Computed values

Compound & Space group & Method & Formation energy from the elements [eV atom⁻¹] & measured \\
\hline
NH4NaLi2Lu3Be2F17 & R3 & DFT-r2SCAN & -3.22 & - \\
La$_2$O$_2$Br & No. 139 & r2SCAN+rVV10 & -3.19 & - \\
Zr$_{13}$Be$_4$B$_{22}$ & No. 174 & DFT-r2SCAN & -0.95 & - \\
Ca(BF4)2 & I41/acd & DFT-r2SCAN & -3.45 & - \\
BeZnGa$_4$SnGeP$_8$ & No. 113 & DFT-r2SCAN & -0.41 & - \\
NaSi2N3 & P31 & HSEsol & -1.18 & - \\
Y2O2(O2) & P21/c & DFT-r2SCAN & -3.06 & - \\
Zr$_3$Te & No. 82 & DFT-r2SCAN & -0.58 & - \\
NbW$_9$ & No. 65 & DFT-r2SCAN & -0.03 & - \\
In$_3$SnO$_6$ & No. 146 & DFT-r2SCAN & -1.70 & - \\
BiIn$_4$Sb$_3$O$_{16}$ & No. 2 & DFT-r2SCAN & -1.61 & - \\
BeSnN$_2$ & No. 33 & DFT-r2SCAN & -0.45 & - \\
InGaZr2Te2 & P-4m2 & DFT-r2SCAN & -0.73 & - \\
NdPtAl$_3$ & No. 107 & DFT-PBEsol & -0.82 & - \\
BeTiN$_2$ & No. 33 & r2SCAN+rVV10 & -1.46 & - \\
antiperovskite Mg$_3$PN & - & DFT-r2SCAN & -0.88 & - \\
LaSc26Bi13 & P4mm & r2SCAN+rVV10 & -0.64 & - \\
HfTiFe$_2$Sb$_2$ & No. 115 & DFT-r2SCAN & -0.34 & - \\
Y$_3$N$_2$ & No. 166 & r2SCAN+rVV10 & -1.60 & - \\
Zn$_2$GaTaN$_4$ & No. 121 & DFT-r2SCAN & -0.66 & - \\
Hf$_5$Si$_3$N & No. 193 & DFT-PBEsol & -1.12 & - \\
Mg2Ru2Si & C2/c & DFT-r2SCAN & -0.20 & - \\
MnFe$_6$CoRhPt & No. 99 & DFT-r2SCAN & -0.22 & - \\
ZrIn$_2$ & No. 141 & DFT-r2SCAN & -0.40 & formation enthalpy = -114.6 kJ/mol (298 K, drop solution calorimetry in liquid aluminium) \\
Ti4Co2O & Fd-3m & DFT-r2SCAN & -1.06 & - \\
W$_6$RuC$_7$ & No. 187 & DFT-PBEsol & -0.10 & - \\
LaAl12O19 & P63/mmc & DFT-r2SCAN & -3.25 & - \\
Sc2NbWC3H & R-3m & DFT-r2SCAN & -0.65 & - \\
hafnium monoboride & No. 63 & DFT-r2SCAN & -0.79 & HfB (phase not stated): formation enthalpy = -47 kcal/mol (298 K) \\
VW5B3 & Cm & DFT-r2SCAN & -0.36 & - \\
Cd$_7$SnTe$_8$ & No. 216 & r2SCAN+rVV10 & -0.42 & - \\
GeSi$_7$N$_{16}$ & No. 148 & DFT-r2SCAN & -0.52 & - \\